Within rev-vdW-DF2, a two-dimensional (2D) nanosheet of MoReS₄ (space group Pm) (N = 2 layers) (remark: doubtful: the gap is so narrow that the bands may be inverted) is found to have a hole mass (harmonic mean over directions) of 0.834 m_e. A neutral Te vacancy (4-fold site) in Cs2Te3 (space group Immm) (35-atom cell) was studied in r2SCAN meta-GGA, where its mean outward shift of the defect site's first shell of neighbours equals 0.135 Å and its largest shift of a host atom equals 0.216 Å. Within HSE06 hybrid DFT, the (110) surface of M-type GdTaO4 (space group C2/c) (14.4 Å film) is found to have an electron affinity of 1.08 eV. Within DFT (PBEsol), a neutral vacancy on the Nb sublattice (V_Nb) in NbAu₂Ag (space group Cm) (36-atom supercell) is found to have a density of states within about 0.4 eV of the Fermi level of 0.543 states/eV per atom. Within DFT (PBEsol), the (0 0 1) face of ZrTa₅Mo₆ (space group Immm) (13.6 Å thick film) is found to have a surface energy of 2.97 J/m². Within r2SCAN+SOC, the (110) surface of Sc2CrF8 (space group C2/m) (5.1 Å film) is found to have an ionization potential of 5.97 eV. Within r2SCAN meta-GGA, the (11-20) face of PtPd₂Te₆ (space group R-3) (10.5 Å thick film) is found to have a surface energy of 0.45 J/m². Within r2SCAN meta-GGA, the (10-11) face of Sn₄SbP₂ (space group R-3m) (10.5 Å thick film) is found to have a work function of 4.59 eV. A Bi atom occupying a Se lattice site (Bi_Se) (site 2 of 3) in HfSnSSe₃ (space group P1) (1 in every 18 substituted) was studied in rVV10 (remark: doubtful: a label or description may not fit the structure that was computed), where its mean distance from the doped site to its 3 nearest neighbours equals 2.828 Å. Within r2SCAN meta-GGA, the (1 1 0) face of RuCoGaGe (space group F-43m) (10.4 Å thick film) is found to have a surface energy of 1.17 J/m². In2S2Se (space group C2/c) was studied in DFT (PBEsol) (remark: without LO-TO splitting), where its top optical phonon equals 319 cm⁻¹. Within TPSS, the (100) surface of Pb4CdS3Se2 (space group I4mm) (8.4 Å film) is found to have an ionization potential of 4.69 eV. Within r2SCAN+rVV10, MoReSn₂S₈ (space group P1) is found to have a density of states within about 0.4 eV of the Fermi level of 0.279 states/eV per atom. The (11-20) face of SrNiSi₂ (space group R3m) (9.7 Å thick film) was studied in HSE06 hybrid DFT, where its theoretical band gap equals 0.00 eV. A (100) thin film of NbNiAs (approx. thickness 9 Å, Sb instead of the outermost As) was studied in HSE06 hybrid DFT, where its theoretical band gap equals 0.00 eV. The (1 1 0) face of ordered Hf₀.₅Ti₀.₅Si₂ (space group F222) (8.4 Å thick film) was studied in r2SCAN meta-GGA, where its density of states within about 0.2 eV of the Fermi level equals 0.545 states/eV per atom. Within HSEsol, UVC₂ (space group Pnma) (remark: doubtful: the average over energy may be far from the value at the Fermi level itself, and can even change the other way) is found to have a density of states within about 0.4 eV of the Fermi level of 0.541 states/eV per atom. Within DFT (PBEsol), a Sn atom occupying an In lattice site (Sn_In) in La₃In₄Ge (space group I4/mcm) (1 in every 16 substituted) is found to have a density of states within about 0.4 eV of the Fermi level of 0.629 states/eV per atom. Pt₅In (space group C2/m) was studied in r2SCAN+SOC, where its theoretical band gap equals 0.00 eV. A Cd atom occupying a Pt lattice site (Cd_Pt) (site 1 of 2) in Ni3Ti-type TiPt₃ (1 in every 24 substituted) was studied in r2SCAN meta-GGA, where its substitution energy equals 1.25 eV. Ge substituting for Bi (6-fold site) in laitakarite (Bi4Se3) (space group R-3m) (1 in 16) was studied in HSE06+D3(BJ), where its theoretical gap between filled and empty levels equals 0.000 eV. A two-dimensional (2D) nanosheet of MnBr₂ (space group P6₃mc) (layer count 1) was studied in PBEsol+DMFT, where its largest lasting moment of a d shell in the paramagnet equals 4.869 μB and its largest instantaneous moment of a d shell equals 4.882 μB. A Sb atom occupying a P lattice site (Sb_P) (3-fold site) in Mg₂LaZnP₃ (space group P6₃/mmc) (1 in every 18 substituted) was studied in DFT (PBEsol), where its substitution energy equals 0.93 eV. Within TM, P substituting for Se (5-fold site) in BaSe3 (space group Cmcm) (1 in 24) is found to have a theoretical widest gap near the Fermi level of 0.234 eV and a theoretical gap between filled and empty levels of 0.234 eV. Experimentally, undoped BaSe3 (P-421m) has a band gap of 1.6 eV (powder, optical absorption edge).